DFT results

We ran DFT-HSE06 on a nanosheet of CdCl₂ (biaxially strained in plane by +1.6%) and found that its ionization energy is 8.91 eV.
When ordered GaP₀.₅Sb₀.₅ (R3̄m) is calculated with PET-OMat-S (machine-learned potential), the volume is 20.7 Å³/atom.
We ran DFT-r2SCAN on HfMoO₈Zr₂ (Pmm2) and found that its largest spin moment on one atom is 1.781 μB.
We ran PET-OMAD-S (machine-learned potential) on Pb3S2Se (P-3m1) and found that its formation energy is -0.54 eV/atom.
When a sheet of Sn2GeSe6 is calculated with DFT (LDA), the hole mass (harmonic mean over directions) is 0.305 m_e.
We ran DFT-PBE on LiPF6 (R-3) (+3% biaxial strain in the (0001) plane) and found that its lowest optical phonon at the zone centre (negative if imaginary) is 34.30 cm⁻¹, its mean electronic relative permittivity is 1.820, its long-wavelength refractive index (mean over directions) is 1.349 and its birefringence (extraordinary less ordinary index) is 0.000.
We ran DFT-r2SCAN on HfMn₂V (Fm3̄m) (remark: doubtful) and found that its volume is 15.6 Å³/atom.
When N₈Si₃Zr₃ (Pm) is calculated with DFT-HSE06, the computed band gap is 3.00 eV.
As measured, unstrained Ag2O4S (Fddd) has a volume of 13.40 Å³/atom (diffraction). When orthorhombic Ag₂O₄S (Fddd) (-3% biaxial strain parallel to (100)) is calculated with DFT-PBEsol, the volume is 13.4 Å³/atom.
As measured, unstrained O2Sn (rutile, P42/mnm) has a highest zone-centre phonon of 777 cm⁻¹ (single crystal, B2g mode). When rutile O₂Sn ([100], [001] shear strain component = +1.2%) is calculated with DFT-PBEsol (remark: without LO-TO splitting), the highest zone-center phonon frequency is 733 cm-1.
When Al₂BN₃ (P6₃mc) (under 12 GPa) is calculated with PET-MAD-S 1.6 (machine-learned potential), the volume is 8.5 Å³/atom.
We ran DFT-PBE on Ge₃Si₁₁ (Imm2) and found that its mean electron effective mass is 0.29 m_e.
We ran DFT-PBE on SiZr (Fm3̄m) and found that its elastic constant C44 is 22.28 GPa.
Measurements on unstrained AlLaO3 (perovskite, Pm-3m) find a = 3.78 Å. Measurements on unstrained AlLaO3 (perovskite, R-3c) find a density of 6.532 g/cm³ (from unit-cell volume). When cubic AlLaO₃ (Pm3̄m) ([111] axis strained uniaxially by +0.8%) is calculated with DFT-r2SCAN, the lattice constant a is 3.790 Å, the density is 6.523 g/cm³, the mean distance to the nearest neighbour is 2.050 Å, the shortest distance from Al to its first shell of neighbours is 1.895 Å, the longest distance from Al to its first shell of neighbours is 1.895 Å and the mean transverse strain is -0.146 %.
We ran DFT-PBEsol on Al₅CuRu₂ (Pmm2) and found that its density of states within about 0.2 eV of the Fermi level is 0.285 states/eV per atom.
When Se₅SnZn₄ (R3̄m) is calculated with MACE-MPA-0 (machine-learned potential), the lowest optical phonon at the zone centre (negative if imaginary) is -26.72 cm⁻¹.
When BGaNP (Pm) is calculated with DFT-PBE, the volume is 12.2 Å³/atom.
We ran DFT-PBE on N₅Nb₄V (C2/m) (remark: not the ground state) and found that its lattice constant a is 10.25 Å, its lattice constant b is 3.075 Å, its lattice constant c is 7.593 Å, its density is 7.829 g/cm³, its mean distance to the nearest neighbour is 2.146 Å and its β of the conventional cell is 119.2 °.
Experiment gives MnPd (P4/mmm) an ordered moment of 4.4 μB (for Mn, neutron diffraction). We ran DFT-PBEsol on MnPd (P-6m2) (remark: not the ground state) and found that its density of states at the Fermi level is 0.554 states/eV per atom, its spin polarisation near the Fermi level is -40.00 %, its largest spin moment on one atom is 3.611 μB and its energy relative to the CsCl type structure is 163.6 meV/atom.
We ran DFT-PBE on C₃MoW₂ (P6̄m2) and found that its formation energy is -0.20 eV/atom.
We ran r²SCAN+rVV10 on C₃PbSi₃Sn (P3m1) (remark: doubtful) and found that its density of states within about 0.4 eV of the Fermi level is 0.188 states/eV per atom.
When Li₂NbO₆Ta (R3) (+1% biaxial strain parallel to (112̄0)) is calculated with HSE06@PBE, the computed smallest direct gap is 5.407 eV.
When BaO₆PbZr₂ (Pmm2) ((100) biaxial strain, ε∥ = +3%, ε⊥ = 0) is calculated with DFT-r2SCAN (remark: doubtful), the hole mass (harmonic mean over directions) is 1.843 m_e.
When Nd2Co4Sn2Ge3 (Cmcm) is calculated with DFT-PBE, the volume is 18.6 Å³/atom.